| crystal | space group | system | functional | remark | result | measured |
|---|---|---|---|---|---|---|
| Cs4Ag2PAs | Amm2 | -0.8% biaxial strain in the (100) plane | HSE06 hybrid DFT | - | lattice parameter along the a axis 6.557 angstrom; unit-cell edge length b 11.02 angstrom; lattice constant c 8.072 angstrom; ρ 4.859 g/cc; average nearest-neighbor distance 3.089 angstrom; shortest Cs–X distance (X in the first shell) 3.700 angstrom | - |
| TaW₅Mo₄ | P4/mmm | ε_biax = -1.5% in the (001) plane | r2SCAN meta-GGA | - | lattice parameter along the a axis 3.126 angstrom; lattice constant c 16.12 angstrom; ρ 15.64 g/cc; average nearest-neighbor distance 2.725 angstrom; shortest W–X distance (X in the first shell) 2.714 angstrom; maximum distance from W to its first-shell neighbors 2.781 angstrom | - |
| ordered PtTe₀.₇₅Se₁.₂₅ | Pm | - | r2SCAN meta-GGA | - | lattice parameter along the a axis 5.274 angstrom; unit-cell edge length b 3.882 angstrom; lattice constant c 13.23 angstrom; ρ 9.556 g/cc; average nearest-neighbor distance 2.577 angstrom; β angle of the conventional unit cell 91.28 ° | - |
| LaCo | P6₃/mmc | ε_biax = +0.5% in the (0001) plane | DFT (PBEsol) | - | lattice parameter along the a axis 4.686 angstrom; lattice constant c 4.549 angstrom; ρ 7.595 g/cc; average nearest-neighbor distance 2.605 angstrom; shortest Co–X distance (X in the first shell) 2.274 angstrom; maximum distance from Co to its first-shell neighbors 2.274 angstrom | - |
| SrCd₅Bi₄ | P-3m1 | uniaxially strained by -0.5% along [11-20] | r2SCAN meta-GGA | - | lattice parameter along the a axis 4.763 angstrom; lattice constant c 15.85 angstrom; ρ 7.953 g/cc; average nearest-neighbor distance 3.052 angstrom; shortest Cd–X distance (X in the first shell) 2.977 angstrom; maximum distance from Cd to its first-shell neighbors 3.322 angstrom | - |
| cadmium dolomite (MgCdC₂O₆) | - | - | r2SCAN meta-GGA | - | lattice parameter along the a axis 4.795 angstrom; lattice constant c 15.53 angstrom; ρ 4.135 g/cc; average nearest-neighbor distance 1.472 angstrom; shortest Mg–X distance (X in the first shell) 2.075 angstrom; maximum distance from Mg to its first-shell neighbors 2.075 angstrom | a = 4.782, c = 15.697 Å (powder XRD) |
| Cr5W4 | P-3m1 | - | DFT (PBEsol) | - | lattice parameter along the a axis 4.217 angstrom; lattice constant c 7.737 angstrom; ρ 13.87 g/cc; average nearest-neighbor distance 2.548 angstrom | - |
| Ni₂CuAl₄ | R-3m | - | r2SCAN meta-GGA | - | lattice parameter along the a axis 4.057 angstrom; lattice constant c 19.59 angstrom; ρ 5.155 g/cc; average nearest-neighbor distance 2.433 angstrom | - |
| C₆H₁₀S₆ | C2 | under 6 GPa | r2SCAN+D3(BJ) | - | lattice parameter along the a axis 14.15 angstrom; unit-cell edge length b 5.052 angstrom; lattice constant c 6.520 angstrom; ρ 2.013 g/cc; average nearest-neighbor distance 1.287 angstrom | - |
| IrSiP | Pmn21 | +0.75% biaxial strain in the (010) plane | r2SCAN meta-GGA | - | lattice parameter along the a axis 2.889 angstrom; unit-cell edge length b 5.263 angstrom; lattice constant c 6.062 angstrom; ρ 9.054 g/cc; average nearest-neighbor distance 2.325 angstrom; shortest Si–X distance (X in the first shell) 2.300 angstrom | - |
| ordered WSi₁.₅Ge₀.₅ | Amm2 | uniaxially strained by -1.2% along [100] | r2SCAN meta-GGA | - | lattice parameter along the a axis 4.530 angstrom; unit-cell edge length b 4.591 angstrom; lattice constant c 7.912 angstrom; ρ 10.59 g/cc; average nearest-neighbor distance 2.599 angstrom; shortest Ge–X distance (X in the first shell) 2.624 angstrom | - |
| WAs2 | Cmc21 | -1% uniaxial strain along [001] | r2SCAN meta-GGA | - | lattice parameter along the a axis 3.312 angstrom; unit-cell edge length b 11.75 angstrom; lattice constant c 5.254 angstrom; ρ 10.84 g/cc; average nearest-neighbor distance 2.460 angstrom; shortest As–X distance (X in the first shell) 2.393 angstrom | - |
| Ti2NbN3 | Immm | -3% biaxial strain in the (010) plane | r2SCAN meta-GGA | - | lattice parameter along the a axis 2.941 angstrom; unit-cell edge length b 4.358 angstrom; lattice constant c 8.876 angstrom; ρ 6.735 g/cc; average nearest-neighbor distance 2.065 angstrom; shortest N–X distance (X in the first shell) 2.044 angstrom | - |
| ZrV₂Te₄ | Cm | - | r2SCAN meta-GGA | - | lattice parameter along the a axis 14.59 angstrom; unit-cell edge length b 4.046 angstrom; lattice constant c 7.020 angstrom; ρ 6.358 g/cc; average nearest-neighbor distance 2.811 angstrom; β angle of the conventional unit cell 117.5 ° | - |
| R-Nb₂O₅ | C2/m | ε_biax = +1% in the (010) plane | HSE06 hybrid DFT | - | lattice parameter along the a axis 12.96 angstrom; unit-cell edge length b 3.785 angstrom; lattice constant c 4.006 angstrom; ρ 4.492 g/cc; average nearest-neighbor distance 1.842 angstrom; shortest O–X distance (X in the first shell) 1.757 angstrom | unstrained Nb2O5 (phase not stated): density = 4.47 g/cm³ (given as specific gravity) |
| LiO₂Cl | Cmcm | - | rev-vdW-DF2 | - | lattice parameter along the a axis 5.219 angstrom; unit-cell edge length b 6.995 angstrom; lattice constant c 6.081 angstrom; ρ 2.225 g/cc; average nearest-neighbor distance 1.693 angstrom | - |
| Eu₂SiN₂O₂ | P-3m1 | - | DFT (PBEsol) | - | lattice parameter along the a axis 3.763 angstrom; lattice constant c 8.930 angstrom; ρ 5.946 g/cc; average nearest-neighbor distance 1.986 angstrom; shortest Eu–X distance (X in the first shell) 2.269 angstrom; maximum distance from Eu to its first-shell neighbors 2.563 angstrom | - |
| Ti₅Al₂C₃ MAX phase | - | - | r2SCAN meta-GGA | - | lattice parameter along the a axis 3.067 angstrom; lattice constant c 48.49 angstrom; ρ 4.153 g/cc; average nearest-neighbor distance 2.258 angstrom | a = 3.064, c = 48.23 Å (powder, X-ray diffraction) |
| HfZr₂VN₄ | Cm | - | DFT (PBEsol) | - | lattice parameter along the a axis 5.458 angstrom; unit-cell edge length b 3.154 angstrom; lattice constant c 10.30 angstrom; ρ 8.898 g/cc; average nearest-neighbor distance 2.197 angstrom; β angle of the conventional unit cell 100.1 ° | - |
| YbLa₂O₄I | P4/mmm | ε_biax = +1% in the (001) plane | HSE06 hybrid DFT | - | lattice parameter along the a axis 4.048 angstrom; lattice constant c 9.640 angstrom; ρ 6.745 g/cc; average nearest-neighbor distance 2.479 angstrom; shortest I–X distance (X in the first shell) 3.779 angstrom; maximum distance from I to its first-shell neighbors 4.048 angstrom | - |
| Nb₁₁Ta | Cmmm | under 6 GPa | r2SCAN meta-GGA | doubtful: the k-mesh, or the interpolation on it, may be too coarse | lattice parameter along the a axis 4.644 angstrom; unit-cell edge length b 13.80 angstrom; shortest Nb–X distance (X in the first shell) 2.807 angstrom; maximum distance from Nb to its first-shell neighbors 2.845 angstrom | - |
| MgRuNi₂C | P4/mmm | - | r2SCAN meta-GGA | - | lattice parameter along the a axis 3.807 angstrom; lattice constant c 3.976 angstrom; ρ 7.341 g/cc; average nearest-neighbor distance 2.078 angstrom | - |
| Ag₇Cu₃ | C2/m | under 8 GPa | r2SCAN meta-GGA | - | lattice parameter along the a axis 9.385 angstrom; unit-cell edge length b 2.831 angstrom; lattice constant c 11.13 angstrom; ρ 10.71 g/cc; average nearest-neighbor distance 2.630 angstrom; shortest Ag–X distance (X in the first shell) 2.567 angstrom | - |
| TaNb₂MoCo₈ | P3m1 | under 10 GPa | DFT (PBEsol) | - | lattice parameter along the a axis 4.628 angstrom; lattice constant c 7.544 angstrom; ρ 11.09 g/cc; average nearest-neighbor distance 2.428 angstrom; shortest Mo–X distance (X in the first shell) 2.707 angstrom; maximum distance from Mo to its first-shell neighbors 2.825 angstrom | - |